Calculated properties

formula; symmetry; functional; remark; result; expt.
AlGeO3; C2/m; HSE06; -; "theoretical minimum direct band gap 6.15 eV; theoretical electronic band gap E_g with SOC included 5.85 eV"; -
DyHCl2; P21/m; HSE06; 4f levels left out; "theoretical minimum direct band gap 4.46 eV; theoretical electronic band gap E_g with SOC included 4.32 eV"; -
Cu3PSe2S2; C2, No. 5; HSE06; -; theoretical minimum direct band gap 1.59 eV; -
BaLa2O4; Fd-3m, No. 227; HSE06; -; "theoretical minimum direct band gap 4.86 eV; mass density 5.56 g/cm3; E_compound − E_competing phases -2 meV per atom"; -
SrTiN2; P4/nmm; HSE06; -; "theoretical minimum direct band gap 1.99 eV; theoretical electronic band gap E_g with SOC included 1.97 eV; mass density 4.72 g/cm3; E_compound − E_competing phases -147 meV per atom"; band gap = 1.63 eV (polycrystal, optical absorption edge)
TlHgO; C2/m, No. 12; HSE06; -; "theoretical minimum direct band gap 2.04 eV; theoretical electronic band gap E_g with SOC included 1.54 eV; mass density 8.85 g/cm3; E_compound − E_competing phases 15 meV per atom"; -
Sn5W8O22; P63/m, No. 176; HSE06; -; "theoretical minimum direct band gap 2.40 eV; theoretical electronic band gap E_g with SOC included 2.27 eV"; -
LuCuS2; P63/mmc, No. 194; HSE06; -; theoretical minimum direct band gap 3.58 eV; -
LaRhTeO6; P-31c, No. 163; HSE06; -; theoretical minimum direct band gap 4.18 eV; -
Y2ZrO5; C2/c, No. 15; HSE06; -; theoretical minimum direct band gap 4.80 eV; -
Mg2CdZnSe4; I-42m, No. 121; HSE06; -; theoretical minimum direct band gap 2.67 eV; -
BeCdGe2As4; I-42m, No. 121; HSE06; -; "theoretical minimum direct band gap 0.31 eV; mass density 5.27 g/cm3; E_compound − E_competing phases 52 meV per atom"; -
ZrGe2O6; P42/mnm; HSE06; -; "theoretical minimum direct band gap 4.45 eV; theoretical electronic band gap E_g with SOC included 4.45 eV"; -
TbAgPd6O8; Pm-3, No. 200; HSE06; 4f levels left out; theoretical minimum direct band gap 0.50 eV; -
Li4CoF7; F-43m, No. 216; r2SCAN+U; -; theoretical minimum direct band gap 2.52 eV; -
CdAlSbSe; R3m, No. 160; HSE06; -; theoretical minimum direct band gap 1.27 eV; -
CaCu2SiSe4; I-42m, No. 121; HSE06; -; theoretical minimum direct band gap 2.49 eV; -
Al2Si2O7; C2/m; HSE06; -; theoretical minimum direct band gap 7.30 eV; -
Zn2PN3; Cmc21, No. 36; HSE06; -; theoretical minimum direct band gap 4.83 eV; -
InGeTe3; P-31m, No. 162; HSE06; -; theoretical minimum direct band gap 1.30 eV; -
AgMg2GaSe4; Pmn21, No. 31; HSE06; -; theoretical minimum direct band gap 2.56 eV; -
Pt4SeS3; I-42m; HSE06; -; theoretical minimum direct band gap 1.60 eV; -
Mn2CrO4; C2/c, No. 15; HSE06; -; theoretical minimum direct band gap 2.73 eV; -
Li4MnSn2Se7; Cc, No. 9; HSE06; -; theoretical minimum direct band gap 2.47 eV; -
Cs3SnTe3; C2/c, No. 15; HSE06; -; theoretical minimum direct band gap 1.87 eV; -
AgOCN (silver(I) cyanate); P21/m, No. 11; HSE06; -; theoretical minimum direct band gap 4.67 eV; -
La2O2Te (lanthanum oxytelluride); I4/mmm, No. 139; HSE06; -; theoretical minimum direct band gap 3.08 eV; -
rubicline (RbAlSi3O8); -; HSE06; -; theoretical minimum direct band gap 6.88 eV; -
ZnBeTe2; P-4m2; r²SCAN; -; theoretical minimum direct band gap 2.47 eV; -
AgZn2InTe4; I-4; HSE06; -; "theoretical minimum direct band gap 1.29 eV; theoretical electronic band gap E_g with SOC included 1.01 eV; mass density 5.71 g/cm3; E_compound − E_competing phases 9 meV per atom"; -
Ba2HfTiO6; Fm-3m, No. 225; HSE06; -; "theoretical minimum direct band gap 4.03 eV; theoretical electronic band gap E_g with SOC included 4.00 eV; mass density 7.34 g/cm3; E_compound − E_competing phases 5 meV per atom"; BaHf0.5Ti0.5O3 (alloy, amorphous): optical gap = 4.6 eV (film, direct allowed transition fit, spectroscopic ellipsometry)
chalcopyrite ZnSiAs2; I-42d; HSE06; -; theoretical minimum direct band gap 1.77 eV; smallest direct gap = 2.13 eV (300 K, A transition, electroreflectance)